Calculated properties

| formula | space group | case | functional | result | measured |
|---|---|---|---|---|---|
| antiperovskite Ca₃PbN | - | - | r²SCAN | density 4.81 g/cc; E$_{compound}$ − E$_{competing}$ phases -8 meV atom⁻¹; crystal binding energy relative to isolated atoms 3.70 eV per atom; density of states at the Fermi energy 0.55 per eV per atom | - |
| Hg$_2$InNbS$_2$ | P$\bar{6}$m2, No. 187 | - | r2SCAN+rVV10 | solar absorptance of a flat surface 40 %; localized surface plasmon resonance quality factor −ε$_1$/ε$_2$ at 633 nm 0.22; reflectance (633 nm) 60 % | - |
| NaY3Bi2Te2 | R-3m | - | r2SCAN+rVV10 | E$_{form}$ -1.35 eV per atom | - |
| Rb₃AlCl₆ | Fm3̄m, #225 | - | time-dependent LDA | main peak position of the TDDFT energy-loss function 23.4 eV | - |
| 3R-TaS2 | R3m | - | rev-vdW-DF2 | E$_{form}$ -1.13 eV per atom | TaS2 (phase not stated): formation enthalpy = -354 kJ/mol, or -1.223 eV/atom (298.15 K) |
| BaSrPb | Pmc2$_1$, No. 26 | - | r2SCAN+rVV10 | density 5.83 g/cc; crystal binding energy relative to isolated atoms 3.15 eV per atom | - |
| ordered Sr$_{0.5}$Ca$_{0.5}$O | R$\bar{3}$m, No. 166 | - | HSE06 | E$_{form}$ -2.85 eV per atom | - |
| LiScTe$_2$ | R$\bar{3}$m, No. 166 | temperature: 600, bands: hse06, carriers: electrons, doping: 19 | perturbation theory (r2SCAN) | electronic dielectric constant supplied to AMSET 9.2 | - |
| PaZrPt4 | I4mm | - | r²SCAN | V/N 18.7 A^3/atom | - |
| ordered CaI$_{0.75}$Cl$_{1.25}$ | R3, No. 146 | - | r²SCAN | net magnetization 0.00 μB/atom | - |
| KBaScH$_6$ | F$\bar{4}$3m, No. 216 | - | r2SCAN+rVV10 | V/N 16.1 A^3/atom | - |
| Pb2ZrTiO6 | P4mm | - | r²SCAN | V/N 13.8 A^3/atom | - |
| KHgPb | P6$_3$/mmc, No. 194 | - | r²SCAN | density 7.89 g/cc; E$_{compound}$ − E$_{competing}$ phases 94 meV atom⁻¹; crystal binding energy relative to isolated atoms 1.58 eV per atom; density of states at the Fermi energy 0.40 per eV per atom | - |
| Co2FeSi | Fm-3m | - | r²SCAN | G 124.2 GPa; elastic modulus 315 GPa | - |
| KRh$_2$As$_2$ | I4/mmm, No. 139 | - | r2SCAN+rVV10, from the Fermi surface | average plasma frequency ω$_p$ 3.45 eV | - |
| KCl$_3$ | Pnma, No. 62 | - | HSE06 | net magnetization 0.00 μB/atom | - |
| NaSbBr$_2$F$_2$ | C2/c, No. 15 | - | r²SCAN | V/N 22.7 A^3/atom | - |
| AcPd$_2$Cd$_2$ | I4/mmm, No. 139 | - | r²SCAN | theoretical E$_{gap}$ 0.00 eV | - |
| RbBaLaTi$_3$O$_9$ | Cm, No. 8 | gap: HSE06, wavelength: 1550, thickness: 500 | r²SCAN | theoretical Kane parameter E$_p$ for the transition across the lowest direct bandgap 0.09 eV | - |
| Li$_2$MnF$_6$ | P321, No. 150 | - | r2SCAN+U | V/N 10.2 A^3/atom | Li2MnF6 (P-3m1): volume = 10.44 Å³/atom (diffraction) |
| Cs$_2$PbClF$_3$ | I4mm, No. 107 | - | r2SCAN, of the electrons alone, at long wavelengths | birefringence Δn 0.001; RI 1.623 | - |
| powellite (CaMoO$_4$) | - | - | r²SCAN | total (electronic + ionic) dielectric constant 10.9 | static permittivity = 10.8 (ceramic, microwave frequency) |
| Cs2LiScCl6 | Fm-3m | - | HSE06 | V/N 27.6 A^3/atom | Cs2LiScCl6 (R-3m): volume = 27.66 Å³/atom (diffraction) |
| Li$_4$ZnN$_2$ | R$\bar{3}$m, No. 166 | - | phonons at Γ and the response to a field (r2SCAN) | static dielectric constant ε$_s$ (AMSET input) 9.2; effective phonon energy for polar optical scattering 71 meV | - |
| SnAs | I4mm, No. 107 | - | linear response in r2SCAN | λ$_e$-ph 0.39 | SnAs (NaCl-type (rock salt), Fm-3m): electron–phonon coupling constant = 0.7 (by McMillan's formula, heat capacity with McMillan formula) |
| CuIn | P6/mmm | - | isotropic Eliashberg theory in PBEsol | superconducting critical temperature T$_c$ from the isotropic Eliashberg equations 0.0 K | - |
| NaCl-type BaO | - | - | PBEsol | density 6.16 g/cc | density = 5.992 g/cm³ |
| HgBO2 | C2 | - | GLLB-SC | theoretical minimum direct gap minus fundamental gap from GLLB-SC 0.14 eV | - |
| Sr₂IrNbO₆ | I4/m, #87 | - | r2SCAN+rVV10 | theoretical E$_{gap}$ 1.48 eV | - |
| CuCdAsSe4 | I-4 | - | HSE06 | theoretical minimum direct band gap 1.16 eV | - |
| ordered In$_{0.25}$Ga$_{2.75}$BO$_6$ | Pm, No. 6 | - | G0W0 with spin-orbit coupling | theoretical E$_{gap}$ 5.49 eV | - |
| La$_2$H$_3$ | P$\bar{3}$m1, No. 164 | - | r2SCAN+rVV10 | E$_{form}$ -0.58 eV per atom | - |